DFT results

Pb2MoO5 (C2/m)
functional: PBEsol
theoretical smallest valence-to-conduction band gap at the same k-point: 2.912 eV

MgCdSn2O6 (R3), +3% biaxial strain in the (0001) plane
functional: HSE06@PBE
theoretical smallest valence-to-conduction band gap at the same k-point: 2.848 eV

cesium telluride (#194)
functional: RPBE
theoretical smallest valence-to-conduction band gap at the same k-point: 1.591 eV
lab value: Cs2Te (Pnma): band gap = 3.2 eV (p-type)

yttrium niobate (#115)
functional: HSE06@PBE
theoretical smallest valence-to-conduction band gap at the same k-point: 4.133 eV
lab value: YNbO4 (C2/c): band gap = 4.4 eV (transmittance)